Formula & Space group & Case & Theory & Remark & Result & experimental value \\
\hline
TiN$_{3}$ & No. 123 & - & r²SCAN & - & incompressibility 160 GPa & - \\
Nb$_{4}$Sc$_{2}$C$_{3}$N$_{3}$ & No. 164 & - & r²SCAN & - & incompressibility 275 GPa & - \\
HgTe$_{6}$ & No. 5 & temperature: 300 & r2SCAN+rVV10 & - & largest principal value of the r2SCAN BTE lattice thermal conductivity tensor at 300 K 1.01 W/(m K); isotropic average of the lattice thermal conductivity tensor at 300 K without isotopic disorder (phonon Boltzmann equation, r2SCAN meta-GGA) 0.78 W/(m K); four-phonon contribution to the total scattering rate of heat-carrying phonons at 300 K (BTE, r2SCAN) 15.7 %; phonon MFP at 50% of cumulative κ$_{L}$ at 300 K from the Boltzmann transport equation with r2SCAN 21.8 nm; κ$_{lat}$ along the a axis at 300 K from the phonon Boltzmann equation in r2SCAN 0.60 W/(m K); r2SCAN lattice thermal conductivity κ$_{L}$ in the b direction at 300 K from the phonon Boltzmann equation 0.73 W/(m K) & - \\
Fe7CoAl2Si6 & R-3m & spin-orbit: if heavy & phonons alone in r2SCAN, at 300 K & - & intrinsic (phonon-limited) resistivity ρ at 300 K 3.26 micro-ohm cm; electron λ$_{mfp}$ (300 K, r2SCAN, any SOC correction applied) 74.7 nm & - \\
CsSn3SiB7N7F11 & P1 & - & HSEsol & - & enthalpy of formation -2.09 eV per atom & - \\
SnBrF & No. 19 & - & r²SCAN & - & density ρ 4.66 g/cm^3; decomposition energy (negative if stable) -3 meV/atom; cohesive energy per atom 3.46 eV per atom & - \\
Ti2InN & P63/mmc & - & GGA-PBEsol & - & modulus of elasticity in shear 92 GPa; E-modulus 230 GPa & - \\
Ni$_{3}$Ca$_{2}$LiH$_{9}$ & No. 164 & - & GGA-PBEsol & - & resistivity of a square wire of width 8 nm at 300 K 22.4 micro-ohm cm & - \\
Pd$_{6}$CeO$_{8}$ & No. 225 & temperature: 300 & r²SCAN & - & largest principal value of the r2SCAN BTE lattice thermal conductivity tensor at 300 K 34.15 W/(m K); isotropic average of the lattice thermal conductivity tensor at 300 K without isotopic disorder (phonon Boltzmann equation, r2SCAN meta-GGA) 38.51 W/(m K); four-phonon contribution to the total scattering rate of heat-carrying phonons at 300 K (BTE, r2SCAN) 5.6 %; phonon MFP at 50% of cumulative κ$_{L}$ at 300 K from the Boltzmann transport equation with r2SCAN 185.3 nm; κ$_{lat}$ along the a axis at 300 K from the phonon Boltzmann equation in r2SCAN 34.15 W/(m K); r2SCAN lattice thermal conductivity κ$_{L}$ in the b direction at 300 K from the phonon Boltzmann equation 34.15 W/(m K) & - \\
NbHf$_{2}$C$_{3}$ & No. 164 & - & r²SCAN & - & modulus of elasticity in shear 208 GPa; E-modulus 496 GPa & - \\
Sn$_{2}$Cu$_{3}$Si$_{3}$P$_{6}$ & No. 217 & (100) surface & GGA-PBEsol & - & surface formation energy 1.03 J m⁻² & - \\
orthorhombic Bi$_{2}$S$_{3}$ & - & - & HSE & - & calculated smallest direct band-gap energy E$_{g}$,dir 2.00 eV; calculated E$_{g}$ (with SOC) 1.46 eV & band gap 1.3 eV (orthorhombic); Bi2S3 (Pnma): smallest direct gap 1.7 eV (electrodeposited film) \\
Zr5N4 & I4/m & - & isotropic Eliashberg theory in r2SCAN & - & superconducting critical temperature T$_{c}$ from the isotropic Eliashberg equations 11.2 K & - \\
BeCo$_{2}$Ti & No. 225 & - & r²SCAN & - & volume 10.6 Å³/atom & - \\
Ni$_{2}$LaSrO$_{6}$ & No. 225 & - & r2SCANh & the magnetic order is undecided & maximum local moment m$_{max}$ 0.92 μ_B; saturation magnetization 0.11 T; E(lowest non-FM order) − E(FM) 87 meV per magnetic atom & - \\
Be$_{3}$Pd$_{4}$Si & No. 146 & - & r²SCAN & - & density ρ 8.25 g/cm^3; cohesive energy per atom 4.56 eV per atom; DOS at the Fermi level 0.332 per eV per atom & - \\
Pt$_{2}$Te$_{3}$ & No. 166 & - & r2SCAN+D4 & - & density ρ 10.64 g/cm^3; decomposition energy (negative if stable) -2 meV/atom; DOS at the Fermi level 0.26 per eV per atom & - \\
TaNaO$_{2}$ & No. 187 & temperature: 300 & Boltzmann equation in r2SCAN & - & isotropic average of the lattice thermal conductivity at 300 K at the r2SCAN level 40.4 W/(m K); average phonon linewidth-to-frequency ratio at 300 K from the Boltzmann transport equation with r2SCAN 1.00 %; off-diagonal share of the lattice thermal conductivity at 300 K from r2SCAN Boltzmann transport 1.00 % & - \\
GaN$_{3}$ & No. 215 & - & r²SCAN & - & calculated Kane parameter E$_{p}$ for the transition across the lowest direct bandgap 1.68 eV & - \\
TaY$_{2}$C$_{2}$ & No. 164 & (01-14) surface & r2SCAN+D4 & - & E$_{vac}$ − E$_{F}$ 3.36 eV & - \\
VRhO$_{4}$ & No. 35 & - & r2SCAN+U & - & density ρ 5.90 g/cm^3; decomposition energy (negative if stable) 27 meV/atom; DOS at the Fermi level 0.09 per eV per atom & - \\
ScOI & No. 87 & - & r2SCAN+rVV10 & - & enthalpy of formation -2.71 eV per atom & - \\
PbMg$_{4}$GeV$_{2}$O$_{12}$ & No. 122 & temperature: 300 & Boltzmann equation in PET-MAD, on a structure that the potential relaxed and DFT didn't & - & coherence fraction κ$_{C}$/κ$_{L}$ at 300 K (MLIP, BTE) 42.10 %; 4ph share of the total scattering rate of heat-carrying phonons at 300 K (phonon BTE with an ML potential) 3.9 %; phonon mean free path at 50% cumulative lattice thermal conductivity at 300 K (BTE, machine-learning potential) 24.3 nm; a-axis lattice thermal conductivity at 300 K (BTE, machine-learned potential) 1.95 W/(m K); bb component of the lattice thermal conductivity tensor at 300 K (BTE with MLIP force constants) 1.95 W/(m K); MLIP-based BTE lattice thermal conductivity along c at 300 K 1.54 W/(m K) & - \\
PtSnS4 & R-3m & - & TASK & - & calculated min. direct gap minus E$_{g}$ (TASK mGGA) 0.45 eV & - \\